MgZn3O4 in Cm was studied in B3LYP, where its formation energy from the elements equals -2.0 eV atom⁻¹.
Within DFT-r2SCAN, holmium(III) telluride in Fddd is found to have a formation energy from the elements of -1.7 eV atom⁻¹.
Within r²SCAN+rVV10, HfAs in P63/mmc is found to have a formation energy from the elements of -1.1 eV atom⁻¹.
Within r²SCAN+rVV10, AgZn2InS4 in I-42m is found to have a formation energy from the elements of -0.7 eV atom⁻¹.
cuprostibite (dicopper antimonide) was studied in r²SCAN+rVV10, where its formation energy from the elements equals 0.0 eV atom⁻¹. Experiment gives it a formation enthalpy of -12 kJ/mol (thermochemical compilation).
CaTi2SnO6 in Pmn21 was studied in r²SCAN+rVV10, where its formation energy from the elements equals -3.0 eV atom⁻¹.
Within rev-vdW-DF2, K5AuCl4 in C2/m is found to have a formation energy from the elements of -1.7 eV atom⁻¹.
Ti5N2 in C2/c was studied in DFT-r2SCAN, where its formation energy from the elements equals -1.2 eV atom⁻¹.